Simulation summary

crystal	space group	system	method	average volume per atom [Å³/atom]	experiment
ScGaAl2N4	P-42m	at 5 GPa	PET-MAD-S 1.6 (machine-learned potential)	11	-
hexagonal close-packed lithium	-	-2% [11-20] uniaxial strain	DFT (PBE)	20	unstrained Li (P63/mmc): volume = 21.34 Å³/atom (78 K, diffraction)